First-principles data

Compound; Space group; Case; Functional; Remark; Result; expt.
monoclinic LuScTa₂O₈; C2; biaxially strained by -1% in the (001) plane; PBE; -; "unit-cell parameter a 6.804 Å; lattice parameter b 10.74 Å; cell parameter along the c axis 5.018 Å; crystal density 8.464 g/cc; mean nearest-neighbor separation 1.959 Å; shortest O–neighbor distance in the first coordination shell 1.875 Å"; -
zinc-blende ZnS; F-43m; -0.8% [001] uniaxial strain; PBE; -; conduction-band effective mass 0.17 m₀; unstrained ZnS (zincblende, F-43m): electron mass 0.3 m_e (298 K)
monoclinic CoNi₇Si₃Ge; Pm; -; PET-OMat-S (machine-learned potential); -; frequency of the lowest Γ-point optical mode (negative values denote imaginary frequencies) 103.9 cm^-1; -
orthorhombic Mg₂H₂GeO₅; Imm2; -; MACE-MPA-0 (machine-learned potential); -; cell volume per atom 13 Å³/atom; -
monoclinic In₂AlP₂As; Cm; -; GW (G₀W₀@PBE); -; computed electronic band gap 1.6 eV; -
cubic ordered Ba₀.₅Ca₀.₅TiO₃; Fm-3m; biaxially strained by +2.4% in the (001) plane; PET-OMat-S+D3(BJ) (machine-learned potential); -; "E(ε) − E(0) 14.31 meV/atom; direction-averaged in-plane stress σip (positive for tension) 7.457 GPa"; -
HfMn2; P63/mmc; +1% biaxial strain in the (11-20) plane; LDA; -; computed electronic band gap 0.0 eV; -
Ge2N2O; Imm2; +3% uniaxial strain along [010], other dimensions held; HSE06@PBE; -; computed lowest direct bandgap 3.799 eV; -
cubic Ti₃Zn; Pm-3m; at the lattice parameters of Ti₃Au; PBEsol; -; computed electronic band gap 0.0 eV; -
TiSn₂S₆; -; 2D slab, in-plane strain: +0.75%, biaxial; LDA; -; ionisation energy 6.5 eV; -
tetragonal La₂CoSnO₆; P4/mmm; pressure: 3 GPa; PBEsol; -; relative volume change -1.614 %; -
monoclinic ZnSn₅O₆; Pm; pressure: 2.5 GPa; r2SCAN+D3(BJ); -; DOS near EF (about ±0.4 eV) 0.072 states/eV per atom; -
ordered Hf₀.₇₅Ti₀.₂₅Se₂; -; 2D slab, uniaxially strained in-plane by -0.5%, normal to a shortest lattice vector; PBE; -; "mean nearest-neighbor separation 2.635 Å; vertical height h between the lowest and highest atoms 3.203 Å; shortest Hf–neighbor distance in the first coordination shell 2.680 Å; distance from Hf to its farthest first-shell neighbor 2.684 Å; resulting in-plane strain in the transverse direction 0.094 %"; -
hexagonal TiMn₂; P6₃/mmc; at the lattice parameters of HfMn₂; PBEsol; -; DOS near EF (about ±0.4 eV) 1.357 states/eV per atom; -
trigonal CoPd; P-3m1; -; PBE; -; cell volume per atom 13 Å³/atom; -
monoclinic MgY₂VO₆; P2₁/c; -; PBE+U; -; cell volume per atom 11 Å³/atom; -
tetragonal Li₂TaPO₆; P4/m; pressure: 4 GPa; PBE; -; frequency of the lowest Γ-point optical mode (negative values denote imaginary frequencies) -514.1 cm^-1; -
rhombohedral HfZr₄C₂N₃; R-3m; -; PET-OMat-S (machine-learned potential); -; cell volume per atom 12 Å³/atom; -
beta-Ga₂O₃; C2/m; -; PBE+D3(BJ); doubtful: it includes the strain energy of another functional's geometry; E_f -1.9 eV atom⁻¹; formation enthalpy -1080 kJ/mol (298 K)
SnV4Ge5; I-4; -; PBEsol; -; cell volume per atom 18 Å³/atom; -
tetragonal PdPtNi₆; P4/mmm; -; PBE; doubtful: it includes the strain energy of another functional's geometry; E_f 0.0 eV atom⁻¹; -
monoclinic ordered Ba₀.₅Ca₀.₅Si₂; P2/m; -; PET-OMAD-S (machine-learned potential); -; frequency of the lowest Γ-point optical mode (negative values denote imaginary frequencies) 105.5 cm^-1; -
hexagonal CuInS₂; P6₃/mmc; -; PBEsol; doubtful; conduction-band effective mass 0.33 m₀; CuInS2 (I-42d): electron mass 0.16 m_e
V5CrO9F3; Amm2; -; PBE+U; -; magnetic moment per atom 0.6 μ_B/atom; -
Rh3Co7; P3m1; -; LDA; -; "DOS near EF (about ±0.2 eV) 1.134 states/eV per atom; spin polarisation near the Fermi level -13.92 %; largest single-site spin moment (m_max) 1.685 μ_B"; -
cubic Ti₃CrZn₂C; Fd-3m; -; PBE; -; magnetic moment per atom 0.3 μ_B/atom; -
hexagonal TbSm₂Ni₁₂Zn₃; P6/mmm; -; PBE; -; "unit-cell parameter a 8.602 Å; cell parameter along the c axis 4.004 Å"; -
tetragonal Ca₂AlTaO₆; P4/mmm; at the lattice parameters of Pb₂AlTaO₆; PBE; -; computed lowest direct bandgap 2.351 eV; -
monoclinic Os₂GaP; P2₁; -; PBE; -; "crystal density 13.80 g/cc; mean nearest-neighbor separation 2.355 Å; unit-cell parameter a 4.850 Å; lattice parameter b 4.878 Å; cell parameter along the c axis 4.913 Å; β (conventional cell) 95.04 °"; -
tetragonal Nb₄Pd₃P₈; P-4m2; pressure: 3 GPa; PBE; -; DOS near EF (about ±0.4 eV) 0.411 states/eV per atom; -
orthorhombic WMo₂ReSe₈; Pmm2; biaxially strained by -1% in the (010) plane; PBE+D3(BJ); -; cell volume per atom 19 Å³/atom; -
monoclinic TaWMo₂; P2/m; biaxially strained by +1% in the (001) plane; PBE; -; "DOS near EF (about ±0.2 eV) 0.420 states/eV per atom; mean Fermi speed 7.172 10⁵ m/s; E(ε) − E(0) 4.225 meV/atom; direction-averaged in-plane stress σip (positive for tension) 4.078 GPa"; -